We ran rev-vdW-DF2 on CdGe2I6 (P-3m1) ((0001) plane strained biaxially by +3%, remaining dimensions unchanged) and found that its mean distance to the nearest neighbour is 3.049 Å, its shortest distance from Ge to its first shell of neighbours is 3.052 Å and its longest distance from Ge to its first shell of neighbours is 3.053 Å. When Sn2GeSi3N8 (Pm) (-0.5% biaxial strain in the (001) plane) is calculated with GGA-PBEsol, the longest distance from Si to its first shell of neighbours is 1.788 Å. Experimentally, unstrained Cd4HgTe5 (alloy, F-43m) has a band gap of 1.05 eV (300 K, optical transmission). When Cd4HgTe5 (Imm2) (+1.5% uniaxial strain along [100], other dimensions held) is calculated with HSE06@PBE, the calculated band gap is 0.92 eV. When BaSrTi2O6 (Fm-3m) (+0.75% uniaxial strain along [111]) is calculated with PET-OMat-S (machine-learned potential), the volume is 12.8 Å³/atom. We ran PET-OMat-S (machine-learned potential) on TiPdSi (F-43m) and found that its shear modulus (Hill average) is 60.93 GPa, its Young's modulus (Hill average) is 161.3 GPa, its elastic constant C11 is 208.7 GPa, its elastic constant C12 is 124.3 GPa, its elastic constant C44 is 77.94 GPa and its Poisson's ratio (Hill average) is 0.324. We ran GGA-PBEsol on SiTi (Fm-3m) (ε_biax = -1.5% in the (001) plane) and found that its density of states at the Fermi level is 0.283 states/eV per atom, its mean Fermi velocity is 3.162 10⁵ m/s and its mean in-plane stress, positive in tension is -4.978 GPa. We ran r²SCAN on SrGa2Se4 (strontium selenogallate) (Cccm) (ε_biax = -1.2% in the (010) plane) (remark: doubtful) and found that its hole mass (harmonic mean over directions) is 0.724 m_e. In the lab, unstrained TaSi2 (hexagonal, P6222) shows a = 4.781 Å and a density of 9.14 g/cm³ (theoretical density). We ran r²SCAN on C40 tantalum disilicide (uniaxially strained by +1.5% along [1-100]) and found that its lattice constant a is 4.834 Å, its lattice constant c is 6.542 Å, its density is 9.001 g/cm³, its mean distance to the nearest neighbour is 2.567 Å, its shortest distance from Ta to its first shell of neighbours is 2.601 Å and its longest distance from Ta to its first shell of neighbours is 2.878 Å. When InGaSTe (Pmn21) (+1.5% uniaxial strain along [100]) is calculated with PET-OMAD-S (machine-learned potential), the energy relative to the unstrained cell is 0.831 meV/atom and the uniaxial stress, positive in tension is 0.692 GPa. When SnZnTe2 (Pmn21) is calculated with LAK, the hole mass (harmonic mean over directions) is 0.262 m_e. When Pr2Co15Al2 (R-3m) is calculated with GGA-PBE (remark: 4f levels left out), the calculated gap between filled and empty bands at the mesh's k-points, which can be wider than the band gap (0 if under 0.1 eV) is 0.00 eV. When La2FeNiGa4 (Amm2) is calculated with vdW-DF-C09 (remark: doubtful: it includes the strain energy of another functional's geometry), the energy of formation is -0.50 eV/atom. We ran GGA-PBEsol on Mg2AsI (R3m) (ε_biax = -3% in the (0001) plane) and found that its lattice constant a is 4.287 Å, its lattice constant c is 22.62 Å, its density is 3.466 g/cm³, its mean distance to the nearest neighbour is 2.579 Å, its shortest distance from I to its first shell of neighbours is 2.913 Å and its longest distance from I to its first shell of neighbours is 3.327 Å. We ran PET-OMAD-S (machine-learned potential) on CdZn4Te5 (I-4m2) and found that its volume is 29.2 Å³/atom. When B1 indium antimonide (uniaxial ε_[111] = +1%, ε_⊥ = 0) is calculated with PET-MAD-S 1.6 (machine-learned potential), the lowest optical phonon at the zone centre (negative if imaginary) is 94.55 cm⁻¹. We ran GGA-PBEsol on Ba2FeVO6 (Pmm2) (-1.6% uniaxial strain along [100]) and found that its lattice constant a is 3.816 Å, its lattice constant b is 8.109 Å, its lattice constant c is 4.010 Å, its density is 6.390 g/cm³, its mean distance to the nearest neighbour is 2.032 Å and its shortest distance from V to its first shell of neighbours is 1.709 Å. When Ti4CrFe2Co (R3m) is calculated with SevenNet-0 (machine-learned potential) (remark: without LO-TO splitting), the top optical phonon is 258 cm-1. We ran GGA-PBE on cubic BTO (Pm-3m) (remark: doubtful) and found that its hole mass (harmonic mean over directions) is 1.155 m_e. We ran PET-OMat-S (machine-learned potential) on CoNiAl3 (R3m) (ε_biax = -3% in the (0001) plane) and found that its volume is 13.3 Å³/atom. Measurements on Pd (Fm-3m) find a C11 of 224.5 GPa (single crystal), a C12 of 176 GPa (single crystal, 300 K) and a C44 of 71.6 GPa (fcc). When Pd (Fm-3m) is calculated with WC, the density of states within about 0.2 eV of the Fermi level is 2.130 states/eV per atom, the mean Fermi velocity is 2.970 10⁵ m/s, the elastic constant C11 is 240.1 GPa, the elastic constant C12 is 184.1 GPa and the elastic constant C44 is 83.20 GPa. We ran optB86b-vdW on BiRuO3 (R3c) and found that its calculated band gap is 0.00 eV. When ordered In0.4Ga0.4Al0.2P (R3m) is calculated with HSE06, the calculated band gap is 1.82 eV. We ran GGA-PBEsol on Sr2RuNbO6 (I4/m) and found that its lattice constant a is 5.576 Å, its lattice constant c is 7.949 Å, its density is 6.252 g/cm³ and its mean distance to the nearest neighbour is 2.111 Å. We ran PET-MAD-S 1.6+D3(BJ) (machine-learned potential) on ordered SnS0.5Se1.5 (P3m1) and found that its volume is 25.2 Å³/atom.